First-principles data

Calculations on VSi$_{2}$ (I4/mmm, #139) with r²SCAN yield a highest zone-centre vibrational wavenumber excluding the longitudinal-optical (LO) shift of 410 cm^-1, a lowest optic-mode frequency ω$_{opt}$,min of 305 cm^-1 and a r.m.s. frequency √⟨ω²⟩ of the vibrational modes of 281 cm^-1.

Calculations on Ag$_{7}$Sb (P$\bar{6}$m2, #187) with r²SCAN yield a magnetization M of 0.00 μB/atom.

Calculations on TlBa2TaO6 (R-3) with DD-r²SCANH with spin-orbit coupling yield a smallest vertical gap relative to the band gap E$_{g}$, both from DD-r2SCANH of 0.33 eV.

Calculations on Sn$_{5}$Sr$_{19}$Te$_{24}$ (Pm, #6) with HSE06 yield a theoretical bandgap of 1.50 eV.

Experimentally, SbPO4 (P21/m) has a density of 4.45 g/cm³ (X-ray density). With HSE06, we obtain for SbPO$_{4}$ (P2$_{1}$/m, #11) a theoretical E$_{g}$^dir of 5.97 eV, a ρ$_{calc}$ of 4.10 g/cm^3 and an energy relative to competing phases of -77 meV atom⁻¹.

With HSE06, we obtain for AlHgF$_{4}$ (C2/m, #12) a theoretical bandgap of 4.48 eV.

Calculations on PtLaSb (P6$_{3}$mc, #186) with r²SCAN yield a volume of 25.5 A^3/atom.

With r²SCAN, we obtain for TlKF$_{2}$ (P4mm, #99) a ρ$_{calc}$ of 5.73 g/cm^3, an energy relative to competing phases of 33 meV atom⁻¹ and an E$_{coh}$ of 3.55 eV per atom.

Calculations on IrSbSe (Pmn2$_{1}$, #31) with HSE06 yield a theoretical bandgap of 0.86 eV.

Calculations on Cd$_{4}$RbP$_{3}$ (P4/mmm, #123) (temperature: 300) with Boltzmann equation in PET-MAD, on a structure that the potential relaxed and DFT didn't yield a MLIP-BTE fraction of phonon thermal conductivity arising from intermode tunneling at 300 K of 12 %, a four-phonon scattering fraction for heat-carrying phonons at 300 K (BTE, MLIP) of 16 % and a phonon mean-free-path at a normalised accumulated thermal conductivity of 0.5 at 300 K (Peierls–Boltzmann equation, ML interatomic potential) of 8.1 nm.

Calculations on Al$_{2}$Rh$_{3}$Mg (P$\bar{3}$m1, #164) with r²SCAN yield a formation enthalpy of -1.01 eV per atom.

In the lab, ZnCa2N2 (I4/mmm) shows a band gap of 1.6 eV (crystalline ZnCa2N2, powder). Calculations on ZnCa$_{2}$N$_{2}$ (I4/mmm, #139) with HSE06 yield a theoretical bandgap of 1.62 eV.

Calculations on Ni$_{2}$Ca$_{2}$CN (P4/mmm, #123) with r²SCAN+rVV10 yield a formation enthalpy of -0.38 eV per atom.

Calculations on Th$_{2}$CsS$_{6}$ (Immm, #71) with r²SCAN+rVV10 yield a magnetization M of 0.00 μB/atom.

With r²SCAN, we obtain for In$_{2}$Na$_{4}$F (Cmmm, #65) a formation enthalpy of -0.93 eV per atom.

With PBEsol, we obtain for Ag$_{4}$TeS$_{7}$ (R3, #146) a ρ$_{calc}$ of 5.41 g/cm^3 and a DOS at the Fermi level of 0.47 per eV per atom.